an estimate of Ce³⁺'s light (PBEsol ΔSCF and a learned potential's force constants) predicts that Al₂BeMgBaN₄ in I4/m, no. 87 has an estimated Ce³⁺ Stokes shift of 0.13 eV and an estimated PL linewidth of each Ce(III) doublet component at T = 300 K of 154 meV.

an estimate of Ce³⁺'s light (r²SCAN+U ΔSCF and a learned potential's force constants) gives GdNaRb₂H₆ in Fm-3m, no. 225 an estimated Ce³⁺ Stokes shift of 0.22 eV and an estimated PL linewidth of each Ce(III) doublet component at T = 300 K of 301 meV.

an estimate of Ce³⁺'s light (r²SCAN+U ΔSCF and a learned potential's force constants) predicts that LaP₃N₆ in Pa-3, no. 205 has an estimated Ce³⁺ Stokes shift of 0.18 eV and an estimated PL linewidth of each Ce(III) doublet component at T = 300 K of 174 meV.

an estimate of Ce³⁺'s light (PBEsol ΔSCF and a learned potential's force constants) gives YNaCs₂H₆ in Fm-3m, no. 225 an estimated Ce³⁺ Stokes shift of 0.24 eV and an estimated PL linewidth of each Ce(III) doublet component at T = 300 K of 311 meV.

an estimate of Ce³⁺'s light (PBEsol ΔSCF and a learned potential's force constants) gives YBO₃ in R-3c, no. 167 an estimated Ce³⁺ Stokes shift of 0.15 eV and an estimated PL linewidth of each Ce(III) doublet component at T = 300 K of 167 meV.

an estimate of Ce³⁺'s light (r²SCAN+U ΔSCF and a learned potential's force constants) gives AlLa₃O₆ in Cmc2₁, no. 36 an estimated Ce³⁺ Stokes shift of 0.53 eV and an estimated PL linewidth of each Ce(III) doublet component at T = 300 K of 301 meV.

an estimate of Ce³⁺'s light (r²SCAN+U ΔSCF and a learned potential's force constants) predicts that CaSrBN₂Cl in R3m, no. 160 has an estimated Ce³⁺ Stokes shift of 0.46 eV and an estimated PL linewidth of each Ce(III) doublet component at T = 300 K of 287 meV.

an estimate of Ce³⁺'s light (r²SCAN+U ΔSCF and a learned potential's force constants) gives Al₁₇Lu₄Gd₈Si₃O₄₅N₃ in P1, no. 1 an estimated Ce³⁺ Stokes shift of 0.35 eV and an estimated PL linewidth of each Ce(III) doublet component at T = 300 K of 261 meV.